At the evGW0@r2SCAN level, SiH8 (I-4m2, No. 119) (1 GPa) shows a computed lowest direct bandgap of 11.34 eV.

At the HLE17 level, K2AuCuSe2 (C2/m, No. 12) shows a computed lowest direct bandgap of 2.564 eV.

According to HSE, LiLuS2 (R-3m) (-3% biaxial strain in the (0001) plane) has a computed lowest direct bandgap of 4.001 eV, a harmonic average of the effective mass of holes over crystal directions of 0.504 mₑ, a strain energy per atom of 17.19 meV per atom and a mean in-plane normal stress in the tension-positive convention of -4.935 GPa.

According to HSE06+D3, TeAsBr (C2/m, No. 12) has a computed lowest direct bandgap of 1.430 eV, a Hill-averaged shear modulus G_H of 6.94 GPa, an aggregate Young's modulus Y (VRH) of 18.51 GPa and a VRH Poisson's ratio of 0.335.

At the rVV10 level, C2H7ClN4O5 (P21/c, No. 14) (6 GPa) shows a computed lowest direct bandgap of 4.649 eV.

According to r²SCAN, SiSn (P4122, No. 91) (+1.8% shear, axes [100] and [001]) (remark: doubtful: the gap is so narrow that the bands may be crossed or inverted) has a computed lowest direct bandgap of 0.143 eV.

According to DFT-LDA, alpha-Bi2SeO5 has a computed lowest direct bandgap of 2.852 eV.

At the LDA (VWN) level, thallium(I) oxide (R-3m, No. 166) (under uniaxial strain of +1.5% in the [11-20] direction) shows a computed lowest direct bandgap of 0.499 eV.

At the evGW0@PBEsol level, C2Cl4N3P (Cmcm, No. 63) (8 GPa) shows a computed lowest direct bandgap of 5.390 eV.

At the AM05 level, HfGe2SiO8 (Pmmn, No. 59) shows a computed lowest direct bandgap of 2.082 eV.

According to HSE, La2AgAs2O (C2/m, No. 12) ([001] axis strained by +1.6%, remaining dimensions unchanged) has a computed lowest direct bandgap of 0.517 eV, a strain energy per atom of 1.814 meV per atom and a uniaxial stress (tension positive) of 1.569 GPa.

At the DD-r2SCANH level, carbon disulfide (Pbcn, No. 60) shows a computed lowest direct bandgap of 5.721 eV.

At the r²SCAN level, GaInAl2N4 (C2/m) (-1.5% uniaxial strain along [001]) shows a computed lowest direct bandgap of 2.748 eV.

At the M11-L level, β-CuCNS (R3m, No. 160) shows a computed lowest direct bandgap of 2.368 eV. Experiment gives CuCNS (rhombohedral beta-CuCNS, R3m) a smallest direct gap of 3.84 eV (film, UV-vis absorption).

According to HSE, CaAs (P-62m, No. 189) (under uniaxial strain of -0.5% in the [0001] direction) has a computed lowest direct bandgap of 1.566 eV.

According to HSE, Sr2Cu2O5 (Pbam, No. 55) ([100] axis strained by +2.4%, remaining dimensions unchanged) (remark: doubtful) has a computed lowest direct bandgap of 0.781 eV.

According to GW (G0W0 from HSE06), SiO2 (P1) has a computed lowest direct bandgap of 9.566 eV. Experiment gives SiO2 (P42/mnm) an optical gap of 8.75 eV (single crystal, 290 K, optical absorption threshold).

At the GW (G0W0 from PBEsol) level, Ca2Al2O5 (Immm) (on the lattice of Sr2Al2O5) shows a computed lowest direct bandgap of 4.242 eV.

According to TASK, Cu4P3Se4 (P-1, No. 2) has a computed lowest direct bandgap of 1.514 eV.

According to HSE, AlGeP (P3m1, No. 156) has a computed lowest direct bandgap of 1.836 eV and a median optical transition energy of 5.018 eV.

At the evGW0@r2SCAN level, BaCaZr2O6 (P4/mmm, No. 123) (lattice fixed to that of BaCaTi2O6) shows a computed lowest direct bandgap of 5.496 eV.

At the evGW0@r2SCAN level, CN (Pnnm, No. 58) shows a computed lowest direct bandgap of 6.756 eV.

According to HSE06+D3(BJ), GaAlSe3 (Cmc21, No. 36) ((010)-plane biaxial strain: -1.2%) has a computed lowest direct bandgap of 2.891 eV.

At the evGW0@PBEsol level, MgZnS2 (P-4m2) (-0.75% biaxial strain in the (001) plane) shows a computed lowest direct bandgap of 4.274 eV.

According to HSE12s, a 2D sheet of Ge2Bi2S5 (lattice fixed to that of Ge2Bi2Se5) has a computed lowest direct bandgap of 1.196 eV.

According to mBEEF, C2H6S2 (P212121) (+4.5% shear strain between [100] and [010]) has a computed lowest direct bandgap of 4.894 eV.

At the HSE12s level, Sn3Cd3SSe5 (P3m1) (on the lattice of Pb3Cd3SSe5) shows a computed lowest direct bandgap of 1.372 eV.

At the GGA-PBEsol level, scheelite-type barium tungstate (I41/a, No. 88) (+6.75% shear, axes [001] and [110]) shows a computed lowest direct bandgap of 4.633 eV.

According to HSE, MgCd3Te4 (I-42m, No. 121) ((110)-plane biaxial strain: +0.75%) has a computed lowest direct bandgap of 1.855 eV, a harmonic average of the effective mass of holes over crystal directions of 0.306 mₑ, a strain energy per atom of 0.648 meV per atom and a mean in-plane normal stress in the tension-positive convention of 0.483 GPa.

At the DD-RSH-CAM level, MgGa2SnN4 (Pmm2) (-2.4% uniaxial strain along [010]) shows a computed lowest direct bandgap of 1.941 eV.

According to r²SCAN, Pb3CdSe2Te2 (R-3m, No. 166) ((11-20)-plane biaxial strain: -1.5%) has a computed lowest direct bandgap of 1.047 eV.

At the HSE level, Pb4CdTe5 (C2/m, No. 12) (4.5 GPa) shows a computed lowest direct bandgap of 1.233 eV.